- K2Se6Sn2Zn [P4/ncc]: HSEsol volume 29.6 Å³ per atom [experimental value: volume = 29.55 Å³/atom (293 K, diffraction)]